Calculated properties

According to DFT (r2SCAN), Ge₂La₆RuS₁₄ (space group P3) has a calculated minimum direct energy gap of 1.54 eV.
At the r²SCAN+rVV10 level, B₄H₁₆U (space group Cmcm) shows a calculated minimum direct energy gap of 1.00 eV and a calculated band-gap energy (incl. SOC) of 0.90 eV.
At the DFT (r2SCAN) level, CN₂O₂Yb₂ (space group P3̄m1) shows a calculated minimum direct energy gap of 0.40 eV and a calculated band-gap energy (incl. SOC) of 0.32 eV.
At the DFT (r2SCAN) level, europium(II) hydride (EuH₂) (space group Pnma) shows a calculated minimum direct energy gap of 0.44 eV. Measurements on it find a band gap of 1.85 eV (optical absorption).
According to DFT (r2SCAN), Ce2O2S (space group P-3m1) has a calculated minimum direct energy gap of 0.35 eV.
At the DFT (r2SCAN) level, Ca₂Na₃O₆Ta (space group Fddd) shows a calculated minimum direct energy gap of 4.89 eV and a calculated band-gap energy (incl. SOC) of 4.81 eV.
At the r²SCAN+U+rVV10 level, cesium titanium trichloride (CsTiCl₃) (space group C2/m) shows a calculated minimum direct energy gap of 1.88 eV.
At the DFT (r2SCAN) level, CoSbS (space group P213) shows a calculated minimum direct energy gap of 1.00 eV and a calculated band-gap energy (incl. SOC) of 0.76 eV. Experiment gives CoSbS (Pbca) a band gap of 0.69 eV (undoped, from high-temperature resistivity, Arrhenius fit of resistivity) and a band gap of 0.69 eV (thermal gap from high-temperature resistivity, Arrhenius fit of resistivity).
At the r²SCAN+rVV10 level, CaF₁₂Sb₂ (space group P1̄) shows a calculated minimum direct energy gap of 5.95 eV and a calculated band-gap energy (incl. SOC) of 5.94 eV.
According to DFT (r2SCAN), Ca₂O₈Sn₂Ti (space group C2/m) has a calculated minimum direct energy gap of 3.28 eV and a calculated band-gap energy (incl. SOC) of 3.05 eV.
At the DFT (r2SCAN) level, SrSnSi3O9 (space group P-6c2) shows a calculated minimum direct energy gap of 4.77 eV and a calculated band-gap energy (incl. SOC) of 4.57 eV.
At the DFT (r2SCAN) level, AuGd₃O₆ (space group P1̄) shows a calculated minimum direct energy gap of 2.28 eV and a calculated band-gap energy (incl. SOC) of 2.22 eV.
According to DFT (r2SCAN), S₄SiTe₄V₄ (space group F4̄3m) has a calculated minimum direct energy gap of 0.46 eV and a calculated band-gap energy (incl. SOC) of 0.28 eV.
At the DFT (r2SCAN) level, yttrium metaphosphate (YP₃O₉) (space group Cc) shows a calculated minimum direct energy gap of 6.53 eV.
According to DFT (r2SCAN), As₂BaNb₂O₁₁ (space group R3̄m) has a calculated minimum direct energy gap of 2.59 eV.
At the r²SCAN+rVV10 level, Ba₂HfSe₄ (space group I4/mmm) shows a calculated minimum direct energy gap of 0.97 eV and a calculated band-gap energy (incl. SOC) of 0.77 eV.